First-principles data

Compound  Space group  Method  Remark  net magnetic moment μ [μB/atom]  lab value
orthorhombic MgCo$_2$Tc$_2$O$_8$  Imm2, #44  r2SCAN+U  -  0.00  -
pilsenite (Bi$_4$Te$_3$)  -  optB86b-vdW  -  0.00  -
Ba2Si3O8  P21/c  r2SCAN0  -  0.00  -
orthorhombic Mg$_2$SnGeN$_4$  Pmn2$_1$, #31  r²SCAN  -  0.00  -
monoclinic AgMgAlTe$_3$  Cm, #8  r2SCAN+rVV10  -  0.00  -
hexagonal LiIr  P-6m2, #187  r²SCAN  -  0.00  -
orthorhombic Sc$_4$AsS$_3$  Cmmm, #65  r²SCAN  -  0.00  -
tetragonal Al$_2$SbP  I-42d, #122  HSEsol  -  0.00  -
orthorhombic SrGa$_2$S$_4$  Cccm, #66  r2SCAN+rVV10  -  0.00  -
orthorhombic IrGa$_2$  Cmcm, #63  r2SCAN+rVV10  -  0.00  -
monoclinic Ni$_3$Cu$_4$Zn  C2/m, #12  r²SCAN  the magnetic order is undecided  0.00  -
orthorhombic SrHfO$_3$  Pnma, #62  HSE  -  0.00  -
antiperovskite Sc$_3$InN  -  r²SCAN  -  0.00  -
AuBe5-type ZrNi5  F-43m  r²SCAN  -  0.26  -
LiCaNi2P2  P-3m1  r2SCAN+rVV10  -  0.00  -
triclinic Tl$_2$SiSe$_3$  P-1, #2  r²SCAN  -  0.00  -
monoclinic K$_2$BeO$_2$  P2$_1$/c, #14  r²SCAN  -  0.00  -
orthorhombic Y$_3$Al$_2$Sn$_2$  Immm, #71  r2SCAN+rVV10  -  0.00  -
monoclinic Pd$_6$Ag$_3$Te  P2$_1$/m, #11  r²SCAN  -  0.00  -
orthorhombic Y$_2$Ga  Pnma, #62  r2SCAN+rVV10  -  0.31  -
tetragonal MoPt  P4/mmm, #123  r²SCAN  -  0.00  -
tetragonal Ag$_2$InBS$_4$  I-4, #82  r²SCAN  -  0.00  -
tetragonal HfAl  P4/mmm, #123  r²SCAN  -  0.00  -
tetragonal Fe$_5$SiB$_2$  I4/mcm, #140  r²SCAN  -  1.41  saturation moment per atom = 1.133 μB (tetragonal Cr5B3 type, ceramic, 5 K, SQUID magnetometry)